Simulation summary

## orthorhombic Ge1 N4 Si2 in Imma, neutral V_Si defect (4-fold site), 56-atom simulation cell, with respect to the elemental phases
r²SCAN results
E_f: 10.8 eV

## monoclinic ordered Sb2S1.5Se1.5 in P2/m
r2SCAN+D3(BJ) results
electron effective mass: 0.19 m0

## rhombohedral C2 Ta1 Y1 (11-20) in R-3m, 8.1 Å thick
PET-OMat-S (machine-learned potential) results
surface energy per unit area: 2.3 J m-2

## rhombohedral In1 O3 Sc1 in R-3
GGA-PBEsol results
unit-cell edge length a: 5.404 Å
unit-cell edge length c: 14.33 Å
density: 5.712 g/cm3
mean nearest-neighbour (NN) spacing: 2.070 Å
shortest interatomic distance: 2.058 Å

## ZrSnS2Te2, sheet
revPBE results
remark: doubtful
workfunction: 5.0 eV

## triclinic ordered InTe0.5Se0.5 in P1, As_Se defect (site 3 of 4), 1 out of 8
optB86b-vdW results
remark: doubtful: it includes the strain energy of another functional's geometry
substitution energy E_sub: 1.4 eV

## Ta2CSe in Imm2, (010) surface, 8.1 Å film
r²SCAN results
DOS near E_F (about ±0.2 eV): 0.521 states/eV per atom

## tetragonal lanthanum dicarbide (110) in I4/mmm, 11.0 Å thick
GGA-PBEsol results
calculated E_gap: 0.0 eV
lab value: bulk LaC2 (I4/mmm): band gap 0 eV (a metal, no gap)

## rhombohedral Na1 S2 Yb1 (11-20) in R-3m, 5.8 Å thick
HSE results
remark: 4f levels left out
ionization energy: 5.2 eV

## L10 NiFe (110), 5.2 Å thick
GGA-PBE results
remark: doubtful: it includes the strain energy of another functional's geometry
surface energy per unit area: 2.6 J m-2

## orthorhombic Al3 As2 Sb1 in Imm2, neutral As_Al defect (next to 2 As and 2 Sb), supercell size: 30 atoms
HSE06@PBE results
remark: doubtful
calculated maximum bandgap in the neighbourhood of the Fermi energy: 0.638 eV

## diamond cubic Si in Fd-3m, (110) surface, 17.4 Å film, hydrogen-capped
HSE results
calculated direct band gap: 1.514 eV
lab value: bulk Si (Fd-3m): smallest direct gap 3.5 eV (298 K, at zone centre)

## Cd4Hg2S3Se3 in P3m1, Ga substituting for Hg (next to 4 S), 25% Ga
GGA-PBE results
remark: doubtful
net μ_spin per cell: 0.200 μ_B
max. atomic spin moment m_s: 0.064 μ_B

## orthorhombic Al8 Mo1 Ti3 in Imm2
r²SCAN results
DOS near E_F (about ±0.4 eV): 0.515 states/eV per atom

## α-tantalum (110), 18.8 Å thick
GGA-PBE results
workfunction: 4.7 eV
lab value: work function 4.8 eV (bcc, (110) face)

## B2AsSb in P-4m2
GLLB-SC results
calculated E_gap: 1.2 eV

## TiMoN2 in P-6m2, neutral N vacancy, 36-atom cell
LDA results
average nearest-neighbor outward relaxation at the defect site: 0.011 Å
maximum host-atom displacement Δr_max: 0.048 Å

## wurtzite aluminum nitride in P63mc, neutral N_Al defect, supercell size: 36 atoms
PBE0@PBE results
remark: doubtful
calculated maximum bandgap in the neighbourhood of the Fermi energy: 2.799 eV
lab value: undoped AlN (hexagonal, P63mc): band gap 6.0 eV

## orthorhombic ordered In0.6Ga0.4P in Imm2
revPBE results
remark: doubtful: it includes the strain energy of another functional's geometry
heat of formation: -0.3 eV per atom

## Ge3N4 in I-43d, neutral F interstitial, 28-atom cell
PW91 results
net μ_spin per cell: 1 μ_B
max. atomic spin moment m_s: 0.108 μ_B

## ordered In0.5Ga0.5Se, neutral V_Se defect (next to 3 In) in a sheet, +2% equibiaxial in-plane strain on a 36-atom cell, with the pure elements as reservoirs
GGA-PBEsol results
E_f: 2.1 eV

## orthorhombic O4 V1 W1 in Cmmm, N_O defect (next to 2 V and 1 W), 1 out of 16
GGA-PBEsol results
remark: not the ground state
unit-cell edge length a: 6.589 Å
cell length b: 6.760 Å
unit-cell edge length c: 2.801 Å
avg. dopant–NN distance (3 neighbors): 1.885 Å
relative change in volume per atom: 0.231 %

## rock-salt SrO in Fm-3m, (110) surface, 7.2 Å film
GGA-PBE results
ionization energy: 3.2 eV

## half-Heusler MnCoTe, Zn_Co defect, 1 out of 8
GGA-PBEsol results
remark: doubtful
substitution energy E_sub: 1.9 eV

## trigonal Al3 Pt2 (10-10) in P-3m1, 7.3 Å thick
GGA-PBEsol results
mean nearest-neighbour (NN) spacing: 2.464 Å
vertical distance between the film's topmost and bottommost nuclei: 5.815 Å
shortest interatomic distance: 2.424 Å

## tetragonal Ce1 Fe2 Si2 (101) in I4/mmm, 10.9 Å thick
PET-OMat-S (machine-learned potential) results
surface energy per unit area: 2.0 J m-2

## trigonal TiO2 (titanium dioxide) in P3121, (10-11) face, 7.8 Å thick
LDA results
electron affinity χ: 5.0 eV
lab value: TiO2 (phase not stated): electron affinity 4.1 eV

## ThTc2Si2 in I4/mmm, La substituting for Th, under +1.6% of biaxial strain in the (001) plane (on the ordered crystal's own axes), 1 in 5
BLYP results
DOS near E_F (about ±0.4 eV): 0.861 states/eV per atom

## monoclinic Cs3 I4 La3 Si2 in Cc, Hf_La defect (site 1 of 3), 1 out of 6
HSE results
remark: doubtful
calculated maximum bandgap in the neighbourhood of the Fermi energy: 0.649 eV

## rhombohedral Br1 Cl4 Na4 Tl1 in R-3m
GGA-PBEsol results
Debye temperature (elastic): 217.9 K

## AlAs (aluminum arsenide), slab cut parallel to the (110) plane, ca. 10 Å thick, outermost arsenic exchanged for phosphorus
HSE06+D3(BJ) results
calculated E_gap: 1.5 eV

## monoclinic ordered Ge0.5Si0.5O2 in P21/c
GGA-PBEsol results
unit-cell edge length a: 5.110 Å
cell length b: 4.312 Å
unit-cell edge length c: 5.109 Å
density: 5.318 g/cm3
mean nearest-neighbour (NN) spacing: 1.784 Å
β (conventional cell): 114.0 deg